First-principles data

When TaWC$_2$ in C2/m (-1.5% biaxial strain in the (001) plane) is calculated with DFT (PBEsol), the V/N is 10.5 A^3/atom. We ran DFT (PBE) on Mg₃SSeTe in #156 (+1% [112̄0] uniaxial strain) and found that its V/N is 27.9 A^3/atom. When MgGeTi2O6 in R3 is calculated with rev-vdW-DF2, the formation energy is -2.77 eV per atom. When RuCo$_3$Si$_8$ in Cmmm (-2.25% biaxial strain in the (001) plane, other dimensions held) is calculated with GFN1-xTB (tight binding), the E$_{strain}$ is 16.72 meV per atom and the average in-plane normal stress (+ tensile, − compressive) is -8.912 GPa. We ran DFT (PBEsol) on FeSi-type OsSi in P213 and found that its V/N is 13.4 A^3/atom. Experiment gives it a volume of 13.22 Å³/atom (diffraction). When CuCd$_3$Zn$_4$O$_8$ in Cm is calculated with DFT (PBEsol), the net magnetization is 0.06 μB/atom. We ran DFT (PBEsol) on MgHfO3 in R32 and found that its elastic stiffness constant C$_{33}$ is 260.4 GPa, its elastic stiffness constant C$_{44}$ is 76.70 GPa, its ν (Hill average) is 0.298, its aggregate compressional wave velocity V$_P$ is 6.066 km/s, its v$_t$ (polycrystal) is 3.254 km/s and its Θ$_D$ (elastic) is 481.4 K. When Ag$_3$Cu$_3$Al$_2$ in R$\bar{3}$m is calculated with PET-OMat-S (machine-learned potential), the compression modulus is 110 GPa.